How well do first-principles methods describe AlB2-type ScB2?

Debye temperature
- calculated, rev-vdW-DF2: 1104 K
- calculated, PET-OMAD-S (machine-learned potential): 1058 K
- calculated, DFT-r2SCAN: 1124 K
- calculated, DFT-PBEsol: 1120 K
- calculated, DFT (LDA): 1141 K
- measured: 1020 K (AlB2 type)
- measured: 790 K (calorimetric)

Young's modulus
- calculated, PBE0: 471 GPa
- calculated, PBE+D3: 466 GPa
- calculated, DFT-HSE06: 472 GPa
- calculated, vdW-DF3-opt2: 448 GPa
- calculated, rVV10: 431 GPa
- calculated, DFT-PBE: 437 GPa
- calculated, r2SCAN0: 479 GPa
- calculated, DFT (LDA): 477.7 GPa
- calculated, PET-OMAD-S (machine-learned potential): 405.8 GPa
- calculated, B3LYP: 441 GPa
- calculated, DFT-PBEsol: 455.3 GPa
- calculated, DFT-r2SCAN: 455 GPa
- calculated, r2SCANh: 466 GPa
- calculated, r2SCAN+rVV10: 460 GPa
- measured: 480 GPa (experiment quoted from Levchenko et al.)

Lattice constant c
- calculated, DFT-r2SCAN: 3.527 Å
- calculated, vdW-DF2: 3.587 Å
- calculated, DFT-PBE: 3.525 Å
- calculated, AM05: 3.48 Å
- calculated, MS2: 3.527 Å
- calculated, RPBE: 3.552 Å
- calculated, DFT-HSE06: 3.512 Å
- calculated, PBE0: 3.51 Å
- calculated, LAK: 3.54 Å
- calculated, DFT-PBEsol: 3.484 Å
- calculated, HSEsol: 3.487 Å
- calculated, r2SCAN0: 3.513 Å
- calculated, DFT (LDA): 3.456 Å
- calculated, vdW-DF-cx: 3.497 Å
- measured: 3.518 Å (hexagonal)
- measured: 3.515 Å (298 K)
- measured: 3.517 Å (AlB2 type)

Volume
- calculated, DFT-HSE06: 9.969 Å³/atom
- calculated, DFT-r2SCAN: 10.05 Å³/atom
- calculated, PET-OMATPES (a learned potential that was trained on r2SCAN), at its own relaxed structure and not DFT's: 10.1 Å³/atom
- calculated, r2SCAN0: 9.98 Å³/atom
- calculated, RPBE: 10.18 Å³/atom
- calculated, r2SCAN+D3: 9.92 Å³/atom
- calculated, DFT-PBEsol: 9.83 Å³/atom
- calculated, DFT-PBE: 10.04 Å³/atom
- calculated, MS0: 10.08 Å³/atom
- calculated, DFT (LDA): 9.567 Å³/atom
- calculated, WC: 9.841 Å³/atom
- calculated, vdW-DF2: 10.32 Å³/atom
- calculated, revPBE: 10.17 Å³/atom
- calculated, BLYP: 10.28 Å³/atom
- measured: 10.08 Å³/atom (diffraction)

Formation energy
- calculated, DFT-r2SCAN: -0.903 eV/atom
- calculated, r2SCAN0: -0.914 eV/atom
- calculated, DFT-PBEsol: -0.894 eV/atom
- calculated, PET-OMat (a learned potential that was trained on PBE), at its own relaxed structure and not DFT's: -0.83 eV/atom
- calculated, RPA, on the r2SCAN structure: -0.88 eV/atom
- calculated, DFT (LDA): -0.922 eV/atom
- calculated, optB88-vdW: -0.892 eV/atom
- calculated, DFT-HSE06: -0.894 eV/atom
- calculated, HSEsol: -0.933 eV/atom
- calculated, WC: -0.894 eV/atom
- calculated, PET-OMATPES (a learned potential that was trained on r2SCAN), at its own relaxed structure and not DFT's: -0.895 eV/atom
- calculated, PET-MAD (a learned potential that was trained on r2SCAN), at its own relaxed structure and not DFT's: -0.934 eV/atom
- calculated, r2SCANh: -0.909 eV/atom
- calculated, PET-MAD-S 1.6 (machine-learned potential): -0.935 eV/atom
- measured: -307 kJ/mol, or -1.061 eV/atom (formation enthalpy, AlB2 type, solution calorimetry)
- measured: -63.3 kcal/mol, or -0.915 eV/atom (formation enthalpy, 298 K)
- measured: -307 kJ/mol, or -1.06 eV/atom (formation enthalpy, 298 K, solute-solvent drop calorimetry)

Bulk modulus
- calculated, vdW-DF3-opt2: 197 GPa
- calculated, B3LYP: 193 GPa
- calculated, rVV10: 191 GPa
- calculated, vdW-DF2: 179 GPa
- calculated, DFT-HSE06: 201 GPa
- calculated, DFT (LDA): 212 GPa
- calculated, r2SCANh: 200 GPa
- calculated, r2SCAN0: 204 GPa
- calculated, PBE0: 202 GPa
- calculated, SCAN: 199 GPa
- calculated, DFT-r2SCAN: 196 GPa
- calculated, DFT-PBEsol: 200.6 GPa
- calculated, BEEF-vdW: 194 GPa
- calculated, DFT-PBE: 192 GPa
- measured: 196 GPa (powder, high-pressure X-ray diffraction)

Band gap
- calculated, DFT-r2SCAN: 0.00 eV
- calculated, DFT (LDA): 0.00 eV
- calculated, HSEsol: 0.00 eV
- calculated, RPBE: 0.00 eV
- calculated, HISS: 0.00 eV
- calculated, DFT-PBE: 0.00 eV
- calculated, LDA (VWN): 0.00 eV
- calculated, DFT-PBEsol: 0.00 eV
- calculated, MS2: 0.00 eV
- calculated, PBE+SOC: 0.00 eV
- calculated, PBEsol+SOC: 0.00 eV
- calculated, GW (G₀W₀@PBE): 0.00 eV
- calculated, SCAN: 0.00 eV
- calculated, vdW-DF3-opt2: 0.00 eV
- measured: 0 eV (a metal, no gap)

Lattice constant a
- calculated, revTPSS: 3.132 Å
- calculated, DFT-HSE06: 3.134 Å
- calculated, DFT-PBEsol: 3.127 Å
- calculated, LAK: 3.151 Å
- calculated, r2SCAN+D4: 3.133 Å
- calculated, r2SCAN+D3: 3.13 Å
- calculated, MS2: 3.127 Å
- calculated, DFT-PBE: 3.143 Å
- calculated, rVV10: 3.143 Å
- calculated, AM05: 3.125 Å
- calculated, PBE0: 3.135 Å
- calculated, DFT-r2SCAN: 3.143 Å
- calculated, optB88-vdW: 3.139 Å
- calculated, DFT (LDA): 3.099 Å
- measured: 3.146 Å (AlB2 type)

Thermal expansion at 300 K
- calculated, DFT-r2SCAN: 5.78 10⁻⁶/K
- calculated, r2SCAN, quasi-harmonic to first order: 6 10⁻⁶/K
- calculated, PBEsol, quasi-harmonic to first order: 5.9 10⁻⁶/K
- calculated, DFT-PBEsol: 5.651 10⁻⁶/K
- calculated, PET-OMAD-S (machine-learned potential): 5.47 10⁻⁶/K
- calculated, PBEsol, fully quasi-harmonic: 6 10⁻⁶/K
- measured: 7.1 10⁻⁶/K (293 to 873 K, average over directions)

Resistivity at 300 K
- calculated, DFT-PBEsol: 7.66 μΩ cm
- calculated, DFT-r2SCAN: 8.737 μΩ cm
- measured: 15 μΩ cm (295 K)
- measured: 55 μΩ cm